{"compound": "Lu3InN4", "space_group": "#12", "system": "C2/m ordered phase, 42% dissimilar pairs", "method": "PBE", "calculated VBM–CBM gap [eV]": 0.89}
{"compound": "In5AlP6", "space_group": "#8", "method": "BLYP", "harmonic mean of the directional hole effective masses [m_e]": 0.088}
{"compound": "BaAlSiH", "space_group": "#156", "method": "PBEsol", "cell volume per atom [Å³ per atom]": 20.4}
{"compound": "ScTaO4", "space_group": "#15", "method": "PBE", "density [g/cm3]": 7.093, "mean nearest-neighbor separation [Å]": 1.950, "cell parameter a [Å]": 6.800, "length of lattice vector b [Å]": 10.77, "c-axis lattice parameter [Å]": 4.957, "angle between the a and c axes of the conventional cell [deg]": 131.6}
{"compound": "YSc2InN4", "space_group": "#47", "system": "(100) in-plane biaxial strain of +2%", "method": "PBEsol", "cell parameter a [Å]": 3.245, "length of lattice vector b [Å]": 4.765, "c-axis lattice parameter [Å]": 6.597, "density [g/cm3]": 5.693, "mean nearest-neighbor separation [Å]": 2.303, "shortest N–neighbor distance in the first coordination shell [Å]": 2.287}
{"compound": "Al3BSb2As2", "space_group": "#25", "method": "PBEsol", "cell volume per atom [Å³ per atom]": 23.3}
{"compound": "ordered SrHf0.5Zr0.5O3", "space_group": "#123", "method": "WC", "effective mass of electrons [m_e]": 0.47}
{"compound": "ordered Ge0.75Si0.25", "space_group": "#164", "system": "(11-20) in-plane biaxial strain of +2%", "method": "GFN1-xTB (tight binding)", "E_strain [meV per atom]": 7.815, "mean in-plane stress σ∥ (positive = tensile) [GPa]": 2.593}
{"compound": "ordered Hf0.5Zr0.25Ti0.25O2", "space_group": "#6", "method": "MACE-MPA-0 (machine-learned potential)", "cell volume per atom [Å³ per atom]": 11.6}
{"compound": "CsCaBr3", "space_group": "#194", "method": "PBEsol", "remark": "without LO-TO splitting", "highest Γ-point phonon frequency [1/cm]": 281}
{"compound": "CdZnSSe", "space_group": "P3m1", "system": "+0.75% biaxial strain in the (0001) plane", "method": "TASK", "effective mass of electrons [m_e]": 0.20}
{"compound": "TiRuIr2O8", "space_group": "#35", "system": "ε_[010] = -1.6%, uniaxial", "method": "SCAN", "mean density of states in a window of roughly ±0.4 eV centred on EF [states/eV per atom]": 0.446}
{"compound": "CO2", "space_group": "#136", "measured": "CO2 (Pa-3): volume 14.82 Å³/atom (150 K, diffraction)", "method": "PBEsol", "cell volume per atom [Å³ per atom]": 9.0}
{"compound": "SnGe6Pb", "space_group": "P3m1", "system": "+2.25% biaxial strain in the (0001) plane", "method": "r2SCAN", "cell volume per atom [Å³ per atom]": 27.5}
{"compound": "GaAlSe3", "space_group": "#8", "method": "PBE", "cell volume per atom [Å³ per atom]": 23.8}
{"compound": "Sn2PbSi", "space_group": "#11", "method": "PBEsol", "mean density of states in a window of roughly ±0.2 eV centred on EF [states/eV per atom]": 0.112}
{"compound": "Sr2ZrTiO6", "space_group": "Fm-3m", "method": "GLLB-SC", "effective mass of electrons [m_e]": 0.79}
{"compound": "wolframite-type MnWO4", "system": "(100) in-plane biaxial strain of +3%", "method": "SevenNet-0 (machine-learned potential)", "E_strain [meV per atom]": 11.50, "mean in-plane stress σ∥ (positive = tensile) [GPa]": 4.962}
{"compound": "NbTe4", "space_group": "#124", "measured": "a = 6.499, c = 6.837 Å (tP10 subcell, subcell of the true structure)", "method": "PBEsol", "density [g/cm3]": 7.012, "mean nearest-neighbor separation [Å]": 2.867, "cell parameter a [Å]": 6.497, "c-axis lattice parameter [Å]": 6.770, "mean distance d_avg of the 8 nearest atoms from the Nb site [Å]": 2.867}
{"compound": "BiNO4", "space_group": "#141", "method": "SCAN", "calculated direct band gap [eV]": 2.949}
{"compound": "Fe3Ni5Zn2", "space_group": "#123", "method": "PET-OMat-S (machine-learned potential)", "lowest zone-center optical phonon frequency (negative if imaginary) [1/cm]": 65.59}
{"compound": "B4 MgO", "system": "fixed ZnO cell", "method": "TPSS", "harmonic mean of the directional hole effective masses [m_e]": 1.039}
{"compound": "B4 MgS", "method": "PET-OMat-S (machine-learned potential)", "elastic stiffness c44 [GPa]": 18.27, "Poisson's ratio νH in the Hill approximation": 0.354, "polycrystalline longitudinal elastic wave velocity vl [km/s]": 6.226, "transverse elastic wave velocity in the polycrystal [km/s]": 2.957, "elastic Debye temperature θD [K]": 347.9}
{"compound": "Al2NCl", "system": "two-dimensional crystal", "method": "PBE", "harmonic mean of the directional hole effective masses [m_e]": 1.225}